Computed values

| compound | symmetry | system | method | remark | volume [Å³ per atom] | experiment |
|---|---|---|---|---|---|---|
| trigonal ZrMoN₂ | P-3m1, #164 | ε_[1-100] = +2%, uniaxial | PBE | - | 11.3 | - |
| cubic ordered CdTe₀.₂₅S₀.₇₅ | P-43m, #215 | ε_[111] = +0.8%, uniaxial | LDA | - | 26.6 | - |
| rhombohedral TaTe₂ (tantalum ditelluride) | R-3m, #166 | - | LDA | - | 25.2 | TaTe2 (C2/m): volume 26.32 Å³/atom (diffraction) |
| wurtzite cadmium telluride | - | - | PBEsol+D3 | - | 32.8 | CdTe (F-43m): volume 34.01 Å³/atom (diffraction) |
| Cu2GaAlO4 | P-3m1 | +3% biaxial strain in the (0001) plane | r2SCAN | - | 10.9 | - |
| Ga3AlP3As | R3m | -4.5% biaxial strain in the (11-20) plane | PET-OMat-S+D3(BJ) (machine-learned potential) | - | 19.6 | - |
| monoclinic BiSbS₃ | C2, #5 | - | CHGNet 0.3.0 (machine-learned potential) | doubtful: it relaxed to a cell whose proportions differ from the given one's by over 8% | 26.3 | - |
| orthorhombic WTaAg₂ | Imm2, #44 | - | EAM (force field) | - | 17.3 | - |
| monoclinic ordered In₀.₅Ga₀.₅As | Cm, #8 | ε_[010] = +1.6%, uniaxial | PBEsol | - | 25.5 | - |
| monoclinic MgSiO₃ (magnesium metasilicate) | Cm, #8 | - | r2SCAN | - | 10.1 | MgSiO3 (Pbca): volume 10.43 Å³/atom (diffraction) |
| trigonal ordered Ge₀.₆₂₅Si₀.₃₇₅ | P3m1, #156 | ε_[0001] = -2.4%, uniaxial | PBEsol | - | 21.4 | - |
| orthorhombic Ta₃VW₂N₆ | Pmm2, #25 | - | r2SCAN | - | 10.3 | - |
| monoclinic GaAl₂P₃ | Cm, #8 | ε_[001] = +3%, uniaxial | PBE | - | 21.3 | - |
| orthorhombic Ag₃In₃Bi₂ | Pmm2, #25 | under 4 GPa | PBE | - | 23.4 | - |
| Hf2SSeTe2 | Cm | -1% biaxial strain in the (100) plane | PBE+D3(BJ) | - | 25.8 | - |
| orthorhombic TiVO₄ | Pnc2, #30 | - | PET-OMat-S (machine-learned potential) | - | 10.4 | - |
| monoclinic MgZn₂O₃ | C2/m, #12 | ordered C2/m structure with 50% unlike-atom pairs | PBEsol | - | 9.6 | - |
| cubic LaSnScTiO₆ | F-43m, #216 | - | SevenNet-0 (machine-learned potential) | - | 12.9 | - |
| BaIn4Si3 | P4/mmm | - | PBE | - | 26.4 | - |
| orthorhombic Ta₃WC₄ | Pmmm, #47 | - | vdW-DF-cx | - | 10.9 | - |
| hexagonal AlPNAs | P-6m2, #187 | - | PBE+D3(BJ) | - | 16.2 | - |
| monoclinic ordered Si₀.₅Ge₀.₅ | Pm, #6 | - | optB86b-vdW | - | 21.9 | - |
| tetragonal WCo₃PtNi₃ | P-4m2, #115 | ε_[110] = +1%, uniaxial | EAM (force field) | - | 11.8 | - |
| CoNiSi2 | Pmc21 | at 6 GPa | PBE | - | 11.6 | - |